First-principles data

Within DFT (PBEsol), InB3N4 (#215) (ε_biax = +1% in the (111) plane) is found to have a cell volume per atom of 8.1 A^3/atom.
Co4Mn3Ge (#139) (ε_biax = +1.6% in the (100) plane) was studied in HISS (remark: doubtful), where its cell volume per atom equals 14.8 A^3/atom.
Within HSEsol, CaCuPtSi2 (I-4m2) (remark: without LO-TO splitting) is found to have an ω_max(Γ) of 416 cm⁻¹.
Within PET-MAD-S 1.6+D3(BJ) (machine-learned potential), CaSO4 (anhydrous calcium sulfate) (#31) is found to have a cell volume per atom of 12.6 A^3/atom. When CaSO4 (Cmcm) is measured, the volume is 12.63 Å³/atom (diffraction).
Ba2SbBr (#123) was studied in DFT (PBEsol), where its density of states within about 0.2 eV of the Fermi energy equals 0.143 states/eV per atom, its G_VRH equals 16.00 GPa, its Hill-averaged Young's modulus equals 40.39 GPa, its C11 equals 44.86 GPa, its C12 equals 26.79 GPa and its C13 equals 6.01 GPa.
LuInC3N6 (R3c) was studied in CAM-B3LYP, where its G_VRH equals 30.46 GPa, its Hill-averaged Young's modulus equals 81.71 GPa, its maximum zone-centre phonon frequency ω_max of the modelled cell equals 2318 cm⁻¹, its ΔH_mix relative to Lu2C3N6 (R-3c) and In2C3N6 (R-3c) equals 8.250 meV per atom, its Poisson's ratio (Hill) equals 0.341 and its speed of sound (longitudinal, polycrystalline) equals 5.499 km s⁻¹.
SrCO3 (strontium carbonate) (#12) was studied in HISS+SOC, where its calculated minimum direct energy gap equals 7.221 eV.
LiCuHfBr6 (R3) was studied in r2SCAN meta-GGA, where its mh* (harmonic average over directions) equals 1.946 mₑ and its maximum zone-centre phonon frequency ω_max of the modelled cell equals 245.3 cm⁻¹.
Within r2SCAN meta-GGA, ScNa2SbS4 (#10) is found to have an electron band mass of 0.91 mₑ.
CoAsTe (#31) was studied in r2SCAN meta-GGA, where its density of states within about 0.2 eV of the Fermi energy equals 0.202 states/eV per atom and its (ρλ)_avg over directions equals 67.10 10⁻¹⁶ Ω m².
Within r2SCAN meta-GGA, Hg3SeTe2 (Pmm2) is found to have a formation energy of -0.21 eV per atom.
Within r2SCAN meta-GGA, Fe2Pd2Al (R-3m) (remark: without LO-TO splitting) is found to have an ω_max(Γ) of 305 cm⁻¹.
Within RS-DDH, In2Tl3Cl2Br3 (#8) (ε_biax = +1.2% in the (001) plane) is found to have a calculated band gap of 3.17 eV.
Within DFT (PBEsol), GeTe3 (P4/mmm) is found to have a G_VRH of 14.95 GPa, a Hill-averaged Young's modulus of 41.17 GPa, a C11 of 94.58 GPa, a C12 of 68.50 GPa, a C13 of 13.81 GPa and a C33 of 123.4 GPa.
ordered Cd0.8Hg0.2Se (#82) was studied in DFT (PBEsol), where its min. optical phonon freq. at Γ (imag. as negative) equals 34.56 cm⁻¹, its lattice thermal conductivity at room temperature, averaged over x, y and z equals 2.330 W/m·K, its lattice thermal conductivity perpendicular to the c axis at room temperature equals 2.392 W/m·K and its isotopically pure lattice thermal conductivity κ_pure at room temperature, averaged over x, y and z equals 2.346 W/m·K.
LaAu4Sb (F-43m) was studied in r2SCAN meta-GGA, where its cell volume per atom equals 21.8 A^3/atom.